Relaxed structures from a DFT study of Se on O's site in HfSiO4 (I41/amd)

They can include metastable forms and reference structures, such as a clean host or a free molecule. Learned potentials proposed many of the starting structures, and made any amorphous part.

A periodic cell (Hf16O63SeSi16), relaxed in DD-RSH-CAM with forces of up to 0.17 eV/Å left:
96
Lattice="6.5812 -6.5812 5.9708 6.5812 6.5812 5.9708 -6.5812 -6.5812 5.9708" pbc="T T T"
Se 0.364 0.355 1.284
O -1.203 -1.789 2.643
O 1.246 -1.891 2.703
Si 0.01 -1.69 3.708
Hf 3.296 1.657 3.737
O 3.256 -0.439 4.122
O 3.347 -2.856 4.155
O 0.014 -0.421 4.721
O -0.024 -2.848 4.843
Hf 0.017 -4.922 5.248
Si 3.293 -1.638 5.209
O -2.06 -4.936 5.647
O 4.526 -4.923 5.609
O -4.44 -4.824 5.554
O 4.51 1.622 5.633
O 2.115 -4.939 5.651
O 2.102 1.614 5.676
O 2.087 -1.648 6.279
O 4.496 -1.602 6.285
Hf 6.531 4.628 6.62
Si -3.289 -4.924 6.696
Si 3.34 -4.935 6.708
Hf -0.001 -1.656 6.683
Hf 6.578 -1.602 6.69
Si 3.314 1.626 6.725
O 0.013 -6.137 7.133
O 0.012 -3.733 7.14
O 6.595 0.39 7.148
O 6.581 2.71 7.109
O 6.512 -3.556 7.179
O -3.278 -6.133 7.777
O 3.362 -6.137 7.79
O -3.304 -3.73 7.784
O 3.32 -3.729 7.778
O 3.32 0.431 7.805
O 3.316 2.839 7.788
Hf -3.311 -8.253 8.196
Hf 3.309 -8.234 8.203
Si 0.004 -4.938 8.205
Hf 3.294 -1.647 8.204
Si 6.596 1.564 8.241
Si 6.574 -4.539 8.419
O -1.206 -8.227 8.603
O 1.213 -8.224 8.607
O -1.21 -1.675 8.577
O 1.206 -1.676 8.587
O 5.364 -1.598 8.659
O 7.787 -1.627 8.657
O -1.202 -4.955 9.274
O 1.211 -4.957 9.274
O 5.391 1.621 9.296
O 7.8 1.624 9.299
O 5.351 -4.702 9.416
O 7.794 -4.576 9.457
Si -0.007 -1.67 9.647
Si 0.002 -8.232 9.664
Hf 3.286 -4.928 9.713
Si 6.574 -1.596 9.722
Hf 9.878 1.644 9.706
Hf 3.316 1.651 9.7
O 3.293 -9.416 10.094
O 3.305 -7.014 10.105
O 3.278 -2.853 10.099
O 9.906 -2.85 10.112
O 3.252 -0.441 10.136
O 9.889 -0.442 10.119
O 0.002 -9.42 10.744
O 0.001 -7.027 10.74
O -0.021 -2.921 10.698
O -0.016 -0.478 10.701
O 6.545 -2.775 10.834
O 6.591 -0.394 10.79
Hf 0.015 -11.48 11.061
Si 3.291 -8.221 11.179
Hf 0.003 -5.003 11.156
Hf 6.584 -4.9 11.248
Si 3.275 -1.665 11.188
Si 9.866 -1.65 11.183
O 2.077 -4.95 11.61
O 4.485 -4.959 11.642
O 2.071 -1.784 12.249
O 2.082 -8.216 12.252
O 4.492 -8.219 12.252
O 11.074 -1.704 12.251
O 4.477 -1.633 12.267
O 8.671 -1.636 12.264
Si 3.277 -4.954 12.697
Hf 6.572 -1.623 12.678
O 6.586 -6.155 13.078
O 6.586 -3.733 13.097
O 3.263 -6.158 13.768
O 3.3 -3.756 13.775
Si 6.587 -4.953 14.146
Hf 3.284 -8.229 14.172
O 5.378 -4.954 15.208
O 7.797 -4.945 15.207

A periodic cell (Hf16O63SeSi16, charge -1, net moment 1 μB), relaxed in DD-RSH-CAM with forces of up to 0.30 eV/Å left:
96
Lattice="6.5812 -6.5812 5.9708 6.5812 6.5812 5.9708 -6.5812 -6.5812 5.9708" pbc="T T T"
O -1.229 -1.856 2.685
O 1.228 -1.855 2.685
Si 0 -1.718 3.717
Hf 3.272 1.651 3.748
O 3.316 -2.852 4.141
O 3.255 -0.44 4.128
O 0 -2.889 4.841
O -0.001 -0.469 4.757
Hf 0 -4.993 5.223
Si 3.284 -1.643 5.204
O -4.475 -4.883 5.584
O 4.474 -4.881 5.583
O 4.505 1.636 5.639
O -2.084 -4.954 5.656
O 2.083 -4.954 5.656
O 2.098 1.6 5.701
O 2.087 -1.656 6.284
O 4.495 -1.605 6.263
Hf 6.581 -1.571 6.645
Hf 6.581 4.71 6.643
Si -3.317 -4.936 6.708
Si 3.316 -4.936 6.708
Hf 0 -1.684 6.689
Si 3.314 1.628 6.737
O 6.584 -3.551 7.017
O 0 -6.146 7.116
O 0 -3.745 7.137
O 6.581 0.428 7.113
O 6.581 2.753 7.113
Se 6.577 -6.123 7.391
O -3.328 -6.139 7.788
O 3.327 -6.139 7.788
O -3.324 -3.728 7.781
O 3.323 -3.728 7.781
O 3.32 0.427 7.808
O 3.3 2.834 7.803
Hf -3.319 -8.238 8.196
Hf 3.318 -8.239 8.196
Si 0 -4.948 8.199
Hf 3.3 -1.643 8.2
Si 6.581 1.586 8.226
Si 6.581 -4.185 8.526
O -1.217 -8.204 8.595
O 1.217 -8.204 8.595
O -1.208 -1.674 8.594
O 1.208 -1.674 8.594
O 5.342 -1.549 8.615
O 7.821 -1.548 8.615
O -1.21 -4.956 9.267
O 1.209 -4.956 9.267
O 5.377 1.614 9.29
O 7.785 1.614 9.29
O 5.34 -4.686 9.48
O 7.822 -4.687 9.479
Si 0 -8.21 9.642
Hf 3.309 -4.931 9.719
Si 6.581 -1.76 9.661
Si 0 -1.659 9.66
Hf 3.294 1.641 9.71
Hf 9.868 1.641 9.71
O 3.265 -9.434 10.112
O 3.327 -7.021 10.098
O 3.278 -2.849 10.108
O 9.884 -2.849 10.108
O 3.254 -0.44 10.131
O 9.909 -0.44 10.132
O 0 -9.404 10.701
O 0 -7.005 10.725
O 0 -2.906 10.707
O 0 -0.475 10.731
O 6.581 -0.487 10.744
O 6.581 -2.826 10.916
Hf 0 -11.468 11.123
Si 3.297 -8.224 11.175
Hf 0 -4.969 11.157
Si 3.282 -1.655 11.188
Si 9.88 -1.655 11.188
Hf 6.581 -4.946 11.268
O 2.076 -4.946 11.61
O 4.483 -4.982 11.672
O 2.086 -8.185 12.234
O 4.494 -8.237 12.255
O 2.079 -1.734 12.256
O 11.083 -1.735 12.256
O 4.476 -1.636 12.269
O 8.686 -1.635 12.269
Si 3.267 -4.954 12.707
Hf 6.581 -1.64 12.66
O 6.581 -6.178 13.103
O 6.581 -3.75 13.135
O 3.261 -6.154 13.779
O 3.28 -3.747 13.773
Hf 3.281 -8.224 14.171
Si 6.581 -4.972 14.174
O 5.366 -4.967 15.227
O 7.795 -4.967 15.228

A periodic cell (Hf16O63SeSi16, charge -2), relaxed in DD-RSH-CAM with forces of up to 0.37 eV/Å left:
96
Lattice="6.5812 -6.5812 5.9708 6.5812 6.5812 5.9708 -6.5812 -6.5812 5.9708" pbc="T T T"
O -1.235 -1.866 2.696
O 1.234 -1.864 2.695
Si -0.001 -1.738 3.722
Hf 3.246 1.653 3.746
O 3.312 -2.855 4.139
O 3.248 -0.439 4.126
O 0 -2.922 4.834
O -0.001 -0.5 4.775
Hf 0 -5.067 5.201
Si 3.279 -1.644 5.198
O -4.467 -4.881 5.584
O 4.465 -4.878 5.584
O 4.5 1.648 5.636
O -2.081 -4.961 5.654
O 2.08 -4.962 5.654
O 2.097 1.602 5.707
O 4.495 -1.601 6.246
O 2.087 -1.66 6.28
Hf 6.581 -1.566 6.648
Hf 6.582 4.761 6.642
Si -3.314 -4.934 6.709
Si 3.313 -4.934 6.709
Hf 0 -1.703 6.685
Si 3.313 1.637 6.735
O 6.584 -3.567 6.989
O 0 -6.152 7.113
O 0 -3.752 7.136
O 6.581 0.458 7.074
O 6.581 2.778 7.12
Se 6.577 -6.114 7.419
O -3.322 -6.137 7.787
O 3.321 -6.137 7.787
O -3.333 -3.724 7.778
O 3.332 -3.724 7.778
O 3.303 0.439 7.804
O 3.3 2.84 7.804
Hf -3.32 -8.234 8.196
Hf 3.319 -8.234 8.196
Si 0 -4.951 8.197
Hf 3.322 -1.628 8.192
Si 6.581 1.59 8.212
O -1.223 -8.203 8.603
O 1.223 -8.203 8.603
Si 6.582 -4.005 8.595
O -1.212 -1.679 8.594
O 1.211 -1.679 8.594
O 5.32 -1.426 8.581
O 7.842 -1.426 8.581
O -1.213 -4.957 9.263
O 1.212 -4.957 9.263
O 5.376 1.602 9.278
O 7.786 1.602 9.278
O 5.347 -4.724 9.481
O 7.815 -4.726 9.48
Si 0 -8.215 9.643
Si 6.581 -1.923 9.582
Hf 3.335 -4.928 9.717
Si 0 -1.66 9.655
Hf 3.29 1.64 9.71
Hf 9.872 1.641 9.71
O 3.268 -9.436 10.111
O 3.334 -7.02 10.096
O 3.308 -2.841 10.105
O 9.854 -2.841 10.105
O 3.242 -0.432 10.137
O 9.921 -0.432 10.137
O -0.001 -9.412 10.695
O -0.001 -7.004 10.72
O 0 -2.902 10.706
O 6.581 -0.555 10.729
O 0 -0.478 10.728
O 6.581 -2.854 11.007
Hf 0 -11.479 11.161
Si 3.302 -8.225 11.169
Hf 0 -4.96 11.151
Si 3.287 -1.65 11.187
Si 9.875 -1.65 11.188
Hf 6.581 -4.954 11.275
O 2.081 -4.933 11.607
O 4.484 -4.98 11.678
O 2.086 -8.18 12.216
O 4.494 -8.241 12.251
O 2.082 -1.74 12.25
O 11.08 -1.742 12.251
O 4.467 -1.625 12.281
O 8.695 -1.625 12.281
Si 3.268 -4.945 12.706
Hf 6.581 -1.651 12.655
O 6.581 -6.192 13.115
O 6.581 -3.766 13.176
O 3.277 -6.142 13.775
O 3.28 -3.741 13.774
Hf 3.258 -8.209 14.162
Si 6.581 -4.992 14.195
O 5.364 -4.985 15.245
O 7.798 -4.985 15.245

A periodic cell (Hf16O63SeSi16, charge +6), relaxed in HSE06 with forces of up to 0.15 eV/Å left:
96
Lattice="6.5812 -6.5812 5.9708 6.5812 6.5812 5.9708 -6.5812 -6.5812 5.9708" pbc="T T T"
O -1.22 -1.569 2.557
O 1.165 -1.623 2.586
Si -0.032 -1.665 3.683
Hf 3.41 1.367 3.857
O 3.296 -2.956 4.082
O 3.274 -0.577 4.161
O -0.033 -2.888 4.747
O 0 -0.466 4.776
Si 3.265 -1.811 5.225
Hf -0.12 -4.913 5.255
O 2.513 -4.985 5.543
O -4.67 -5.021 5.721
O -2.185 -4.824 5.706
O 2.064 1.537 5.663
O 4.498 1.584 5.651
O 4.485 -1.8 6.287
O 2.058 -1.737 6.296
O 5.124 -5.029 6.46
Hf 6.512 -1.557 6.647
Hf 0.02 -1.669 6.684
Si 3.272 1.598 6.735
Hf 6.542 4.725 6.681
Si 3.441 -4.98 6.827
Si -3.417 -4.932 6.756
O -0.026 -6.107 7.117
O 0.027 -3.723 7.086
O 6.594 0.409 7.125
O 6.544 2.787 7.134
O 6.873 -3.63 7.648
O 3.234 -6.204 7.834
O -3.283 -6.129 7.829
O 3.3 0.394 7.804
O 3.294 2.824 7.782
Se 6.33 -5.25 7.931
O 3.275 -3.757 7.854
Hf -3.325 -8.263 8.164
Hf 3.236 -8.27 8.196
Si -0.023 -4.902 8.194
Hf 3.233 -1.666 8.228
Si 6.527 1.589 8.225
O 1.159 -8.261 8.639
O -1.247 -8.248 8.632
O -1.224 -1.705 8.63
O 7.823 -1.651 8.631
O 1.176 -1.585 8.629
O 5.345 -1.512 8.556
Si 8.052 -3.343 9.01
O 5.339 -5.075 9.23
O 1.151 -4.955 9.291
O 7.865 -4.994 9.332
O -1.251 -4.87 9.254
O 5.33 1.602 9.316
O 7.718 1.563 9.324
Hf 9.744 1.623 9.538
Hf 3.297 1.623 9.649
Si -0.046 -8.253 9.717
Hf 3.166 -4.96 9.695
Si -0.014 -1.642 9.72
Si 6.468 -1.521 9.669
O 9.909 -0.499 10.025
O 3.226 -9.478 10.093
O 3.268 -7.04 10.099
O 9.454 -2.954 10.06
O 3.278 -2.848 10.103
O 3.26 -0.407 10.139
O 6.811 -3.016 10.28
O -0.035 -9.461 10.828
O -0.082 -7.026 10.771
O -0.003 -2.886 10.766
O 6.504 -0.471 10.844
Hf 0.093 -11.527 10.86
O -0.061 -0.444 10.856
Si 3.245 -8.254 11.156
Hf 6.567 -5.051 11.205
Hf -0.003 -4.954 11.17
Si 9.753 -1.667 11.153
Si 3.26 -1.641 11.188
O 4.488 -4.906 11.509
O 2.039 -4.934 11.563
O 4.488 -8.27 12.232
O 11.014 -1.763 12.168
O 2.045 -8.215 12.254
O 4.495 -1.682 12.254
O 2.035 -1.627 12.261
O 8.568 -1.634 12.252
Si 3.28 -4.887 12.582
Hf 6.536 -1.578 12.792
O 6.517 -3.714 12.962
O 6.471 -6.164 13.057
O 3.282 -6.109 13.657
O 3.219 -3.722 13.692
O 2.88 -10.252 13.824
Hf 3.428 -8.069 14.039
Si 6.501 -4.906 14.057
O 7.761 -4.917 15.105
O 5.325 -4.922 15.213

A periodic cell (Hf16O63SeSi16, charge +6), relaxed in DD-RSH-CAM with forces of up to 0.13 eV/Å left:
96
Lattice="6.5812 -6.5812 5.9708 6.5812 6.5812 5.9708 -6.5812 -6.5812 5.9708" pbc="T T T"
O -1.216 -1.596 2.558
O 1.157 -1.644 2.587
Si -0.034 -1.672 3.68
Hf 3.407 1.36 3.862
O 3.297 -2.947 4.081
O 3.272 -0.583 4.159
O -0.041 -2.882 4.752
O 0 -0.472 4.763
Si 3.266 -1.81 5.223
Hf -0.17 -4.91 5.253
O 2.599 -4.987 5.547
O -4.677 -5.006 5.719
O -2.215 -4.826 5.712
O 2.075 1.531 5.664
O 4.494 1.577 5.652
O 4.481 -1.79 6.279
O 2.066 -1.743 6.293
O 5.167 -5.017 6.502
Hf 6.511 -1.553 6.642
Hf 0.024 -1.673 6.679
Si 3.274 1.594 6.734
Hf 6.536 4.71 6.678
Si 3.493 -4.979 6.843
Si -3.442 -4.925 6.762
O -0.032 -6.1 7.109
O 0.005 -3.732 7.087
O 6.594 0.41 7.133
O 6.54 2.773 7.133
O 6.881 -3.629 7.674
O 3.274 -6.197 7.844
O -3.309 -6.117 7.831
O 3.297 0.4 7.804
O 3.289 2.814 7.779
O 3.3 -3.763 7.865
Se 6.351 -5.224 7.958
Hf -3.33 -8.266 8.162
Hf 3.237 -8.269 8.194
Si -0.025 -4.907 8.193
Hf 3.234 -1.665 8.23
Si 6.526 1.587 8.228
O 1.151 -8.252 8.637
O -1.241 -8.242 8.632
O -1.221 -1.694 8.625
O 7.825 -1.659 8.631
O 1.169 -1.607 8.626
O 5.357 -1.514 8.556
Si 8.062 -3.33 9.024
O 5.355 -5.055 9.239
O 1.147 -4.955 9.283
O 7.865 -4.969 9.345
O -1.245 -4.893 9.254
O 5.327 1.603 9.312
O 7.705 1.571 9.331
Hf 9.737 1.631 9.537
Hf 3.287 1.626 9.64
Si -0.046 -8.254 9.714
Hf 3.168 -4.962 9.7
Si -0.018 -1.648 9.712
Si 6.476 -1.525 9.663
O 9.894 -0.51 10.017
O 3.226 -9.47 10.091
O 3.263 -7.048 10.098
O 9.445 -2.951 10.064
O 3.277 -2.836 10.108
O 3.253 -0.411 10.14
O 6.825 -3.006 10.271
O -0.034 -9.46 10.817
O -0.077 -7.037 10.772
O -0.014 -2.884 10.761
O -0.055 -0.451 10.838
O 6.498 -0.48 10.836
Hf 0.088 -11.533 10.851
Si 9.745 -1.665 11.15
Si 3.245 -8.253 11.152
Hf 6.568 -5.057 11.21
Hf -0.001 -4.96 11.166
Si 3.256 -1.636 11.189
O 4.479 -4.911 11.515
O 2.042 -4.932 11.561
O 4.481 -8.263 12.227
O 2.054 -8.211 12.249
O 11.002 -1.761 12.159
O 4.48 -1.67 12.258
O 2.036 -1.634 12.258
O 8.572 -1.629 12.251
Si 3.275 -4.886 12.58
Hf 6.535 -1.575 12.796
O 6.515 -3.723 12.964
O 6.482 -6.159 13.052
O 3.275 -6.099 13.655
O 3.217 -3.726 13.686
O 2.865 -10.249 13.832
Hf 3.428 -8.056 14.03
Si 6.502 -4.91 14.055
O 7.751 -4.92 15.101
O 5.33 -4.929 15.204

A periodic cell (Hf16O63SeSi16, charge +1, atomic moments summing to 0.7 μB), relaxed in r2SCAN with forces of up to 0.16 eV/Å left:
96
Lattice="6.5812 -6.5812 5.9708 6.5812 6.5812 5.9708 -6.5812 -6.5812 5.9708" pbc="T T T"
O 1.199 -1.753 2.622
O -1.259 -1.889 2.69
Si -0.016 -1.682 3.712
Hf 3.308 1.653 3.739
O 3.28 -2.855 4.125
O 3.276 -0.426 4.129
O -0.028 -0.395 4.717
O 0.03 -2.856 4.841
Si 3.285 -1.643 5.211
Hf -0.021 -4.922 5.253
O -4.572 -4.962 5.646
O -2.118 -4.932 5.64
O 4.49 -4.83 5.58
O 4.518 1.63 5.634
O 2.062 -4.955 5.655
O 2.083 1.622 5.655
O 2.072 -1.633 6.288
O 4.507 -1.647 6.287
Hf 6.624 4.587 6.621
Si -3.34 -4.937 6.715
Si 3.3 -4.911 6.699
Hf -0.001 -1.658 6.691
Hf 6.582 -1.597 6.675
Si 3.301 1.625 6.72
O -0.021 -6.147 7.119
O -0.012 -3.72 7.137
O 6.647 -3.572 7.125
O 6.567 0.371 7.146
O 6.584 2.698 7.107
Se 6.21 -6.239 7.296
O -3.364 -6.15 7.801
O 3.451 -6.149 7.766
O -3.315 -3.716 7.786
O 3.277 -3.719 7.798
O 3.313 0.414 7.8
O 3.283 2.838 7.801
Hf 3.296 -8.27 8.204
Hf -3.301 -8.233 8.204
Si -0.003 -4.941 8.2
Hf 3.288 -1.646 8.204
Si 6.568 1.546 8.252
Si 6.574 -4.459 8.437
O -1.226 -8.223 8.598
O 1.219 -8.208 8.593
O -1.218 -1.666 8.594
O 1.217 -1.661 8.582
O 5.363 -1.652 8.645
O 7.808 -1.619 8.645
O -1.215 -4.96 9.281
O 1.228 -4.985 9.259
O 5.348 1.624 9.305
O 7.784 1.621 9.308
O 7.82 -4.727 9.383
O 5.336 -4.559 9.442
Si -0.003 -8.226 9.655
Hf 3.275 -4.918 9.727
Si 0.006 -1.658 9.659
Si 6.588 -1.6 9.717
Hf 3.285 1.636 9.704
Hf 9.847 1.647 9.693
O 3.221 -9.458 10.125
O 3.32 -7.013 10.082
O 3.236 -2.86 10.119
O 9.889 -2.862 10.105
O 3.275 -0.426 10.113
O 9.916 -0.42 10.132
O 0.002 -9.432 10.733
O -0.007 -7.021 10.746
O 0.028 -2.935 10.702
O 0.013 -0.457 10.732
O 6.629 -2.798 10.829
O 6.568 -0.389 10.789
Hf -0.016 -11.464 11.045
Si 3.285 -8.22 11.18
Hf -0.004 -5.014 11.152
Si 9.894 -1.653 11.189
Si 3.287 -1.642 11.186
Hf 6.578 -4.91 11.255
O 2.057 -4.962 11.599
O 4.49 -4.966 11.64
O 2.07 -8.185 12.259
O 4.506 -8.228 12.253
O 11.125 -1.75 12.252
O 2.061 -1.67 12.259
O 4.497 -1.64 12.268
O 8.687 -1.621 12.28
Si 3.265 -4.954 12.697
Hf 6.587 -1.624 12.67
O 6.579 -6.164 13.07
O 6.581 -3.718 13.092
O 3.259 -6.159 13.782
O 3.256 -3.727 13.761
Si 6.576 -4.951 14.143
Hf 3.29 -8.228 14.174
O 5.353 -4.943 15.209
O 7.793 -4.949 15.216
